Compound	Symmetry	System	Method	Remark	Result	observed
Pb8S3SeTe4	R-3m, no. 166	neutral Te vacancy (V_Te) (site 1 of 2), periodic cell with 32 atoms	r2SCAN50	-	calculated largest energy gap near the Fermi level 1.641 eV; calculated occupied-unoccupied gap 1.641 eV	-
W2VReTe8 (tungsten vanadium rhenium telluride)	Imm2, no. 44	-	rev-vdW-DF2	-	electron effective mass m* 0.92 m_0	-
Ag-In compound Ag3In	Fmmm, no. 69	-	MACE-MPA-0 (machine-learned potential)	-	V/N 19.0 Å3/atom	Ag3In (Pm-3m): volume = 17.79 Å³/atom (diffraction)
InGaSSe2	R3m, no. 160	nanosheet, N = 2 layers	r2SCAN+D3(BJ)	doubtful	vacuum work function 4.00 eV	-